Calculated properties

Al3PAsSb (P3m1) by PBEsol+D3(BJ) -> mean electron mass 0.32 electron masses
CaMnSi (No. 129) by PW91 -> net moment 0.65 μB per atom
Mn3AgN (P-4m2) by DFT-HSE06 -> net moment 0.00 μB per atom
Heusler Ru$_{2}$FeSn by AM05 -> elastic constant C12 173.4 GPa, elastic constant C44 116.5 GPa, largest spin moment on one atom 3.135 μB, Poisson's ratio (Hill average) 0.310, longitudinal speed of sound in a polycrystal 5.720 km/s, transverse speed of sound in a polycrystal 3.000 km/s [observed: ordered moment 3.16 μB (for Fe, at 15 K, by neutron diffraction, on a powder)]